DFT results

Crystal  Space group  System  Functional  Remark  Result  measured
Zn2GeP2Cl2  C2  -  DFT (PBE)  -  effective mass of electrons 0.42 m_e  -
Sb  Pm-3m  -  DFT-LDA  -  V/N 28 Å3/atom  volume = 31.55 Å³/atom (diffraction)
Cd5ZnS5Se  #156  -  PW91  doubtful: it includes the strain energy of another functional's geometry  enthalpy of formation -0.7 eV/atom  -
PtCo2Ni  #156  uniaxial strain ∥ [1-100]: -2.4%, transverse dimensions constant  DFT (PBEsol)  -  N(E) within ~0.2 eV of EF 0.859 states/eV per atom; average vF 3.624 10⁵ m/s; spin polarization near EF -59.30 %; largest local magnetic moment (spin contribution) 1.724 Bohr magnetons; uniaxial tensile stress (negative in compression) -11.12 GPa  -
zirconium germanate  #13  lattice parameters set to ZrSiO4 values  HSE06@PBE  -  theoretical minimum vertical band gap 5.809 eV  -
Ge2SSe3  #5  -0.8% axial strain in the [001] direction  DFT (PBE)  -  frequency of the lowest Γ-point optical mode (negative values denote imaginary frequencies) 47.43 cm^-1; mean high-frequency relative permittivity 6.826; long-wavelength refractive index n∞ averaged over polarisation directions 2.613  -
FeCoNi2  Pmm2  +2.4% biaxial strain in the (010) plane, other dimensions held  PET-OMat-S (machine-learned potential)  -  strain energy 15.08 meV/atom; half-trace of the in-plane stress tensor (compression negative) 8.809 GPa  -
BaTiO3  Cmcm  at 4 GPa  SevenNet-0 (machine-learned potential)  -  K0 154 GPa  BaTiO3 (P4mm) at ambient pressure: bulk modulus = 162 GPa
CsYCdSe3  #63  (010)-plane biaxial strain: -2%  HSE06@PBE  -  theoretical bandgap energy 2.9 eV  CsYCdSe3 (Cmcm): optical gap = 2.54 eV (for light along the 11.1 Å axis, at an unstated temperature, by optical absorption, on a single crystal)
Bi2Se3  -  sheet  HSE06 hybrid DFT  -  theoretical minimum vertical band gap 1.794 eV  -
Bi2Se2Te  -  freestanding sheet, isotropic in-plane strain of -2%  DFT-LDA  -  strain energy 6.536 meV/atom; mean normal membrane stress (tension positive) -1.768 N/m  -
Nb2WMo  P2/m  -  PET-OMat-S (machine-learned potential)  -  G_Hill 59.48 GPa; VRH Young's modulus 163.8 GPa; Poisson's ratio νH in the Hill approximation 0.377; longitudinal acoustic velocity (polycrystalline average) 5.146 km/s; transverse elastic wave velocity in the polycrystal 2.287 km/s; Debye temperature (elastic) 298.8 K  -
HfZrW2Cr2  #44  -  DFT (PBEsol)  -  enthalpy of formation -0.1 eV/atom  -
Li2SnPbI6  #123  -  DFT (PBE)  -  effective mass of electrons 0.10 m_e  -
Pb2SnTiO6  #123  at 12 GPa  r2SCAN meta-GGA  -  theoretical minimum vertical band gap 2.985 eV  -
MoOS  #216  applied [001]–[110] shear of +1.8%  DFT (PBE)  -  frequency of the lowest Γ-point optical mode (negative values denote imaginary frequencies) 237.2 cm^-1  -
Tl3SbTe3  #160  applied [1-100]–[0001] shear of +4.5%  GLLB-SC  -  hole eff. mass (directional harmonic avg.) 0.470 m_e  -
BiSbTe3  -  freestanding sheet  HSE06@PBE  -  theoretical bandgap energy 1.2 eV  -
SiGe  P3m1  +0.8% biaxial strain in the (0001) plane  PET-OMAD-S (machine-learned potential)  -  strain energy 1.482 meV/atom; half-trace of the in-plane stress tensor (compression negative) 1.375 GPa  -
cobalt  #225  -  RPBE  -  Debye temperature (elastic) 463.0 K  Debye temperature = 410 K (cubic)
cadmium ferrite  #141  -  AM05  -  net spin moment 0.0 μ_B/atom  -
TiSi3O8  #156  -  DFT-LDA  -  theoretical bandgap energy 4.2 eV  -
L10 MnNi  -  at 12 GPa  r2SCAN meta-GGA  doubtful: the run may have ended in a false, metastable or unconverged electronic or spin state  N(E) within ~0.4 eV of EF 0.605 states/eV per atom; largest local magnetic moment (spin contribution) 3.527 Bohr magnetons  -
Cd2SSe  P3m1  +2.4% biaxial strain in the (10-10) plane  DFT-LDA  doubtful: the gap is so narrow that the bands may be crossed or inverted  theoretical bandgap energy 0.1 eV  -
In4GaAlN6  #156  -  GFN1-xTB (tight binding)  -  C44 26.56 GPa; Poisson's ratio νH in the Hill approximation 0.326; calculated Vickers hardness (empirical relation) 4.870 GPa; longitudinal acoustic velocity (polycrystalline average) 4.704 km/s; transverse elastic wave velocity in the polycrystal 2.391 km/s; Debye temperature (elastic) 318.6 K  -
CrMoCN  #160  -  AM05  -  N(E) within ~0.2 eV of EF 0.407 states/eV per atom; average vF 3.473 10⁵ m/s; spin polarization near EF -10.72 %; largest local magnetic moment (spin contribution) 1.420 Bohr magnetons  -
CdVO3  #221  at 12 GPa  PBE+U  -  N(E) within ~0.2 eV of EF 0.354 states/eV per atom  -
rhombohedral bismuth ferrite  -  -  r2SCAN meta-GGA  -  lattice parameter a 5.574 angstrom; lattice parameter c 13.84 angstrom; D_calc 8.370 g/cc; average nearest-neighbour interatomic distance 2.015 angstrom; distance from bismuth to the closest atom in its first coordination shell 2.287 angstrom; longest center-to-vertex distance in the Bi coordination polyhedron 2.494 angstrom  a = 5.58, c = 13.874 Å (rhombohedral R3c, powder, XRD Rietveld), density = 8.33 g/cm³ (rhombohedral R3c, powder, X-ray density, XRD Rietveld)
MgZn3SnO6  #160  uniaxial strain ∥ [1-100]: +1%, transverse dimensions constant  DFT (PBE)  -  strain energy 0.643 meV/atom; uniaxial tensile stress (negative in compression) 2.000 GPa  -
lead metagermanate  #8  +2% axial strain in the [100] direction  DFT-LDA  -  lattice parameter a 13.88 angstrom; b-axis length 2.957 angstrom; lattice parameter c 7.230 angstrom; D_calc 7.489 g/cc; average nearest-neighbour interatomic distance 1.912 angstrom; distance from oxygen to the closest atom in its first coordination shell 1.740 angstrom  unstrained PbGeO3 (phase not stated): density = 6.54 g/cm³ (single crystal)
PtCd4  P4/nbm  -  MACE-MPA-0 (machine-learned potential)  -  C11 53.44 GPa; C12 43.29 GPa; C13 38.19 GPa; C33 52.23 GPa; C44 -5.69 GPa  -
Sc2GeSb2Se7  #164  (0001)-plane biaxial strain: -0.75%  rev-vdW-DF2  -  lattice parameter a 3.925 angstrom; lattice parameter c 22.55 angstrom; D_calc 5.293 g/cc; average nearest-neighbour interatomic distance 2.754 angstrom; distance from scandium to the closest atom in its first coordination shell 2.621 angstrom; longest center-to-vertex distance in the Sc coordination polyhedron 2.871 angstrom  -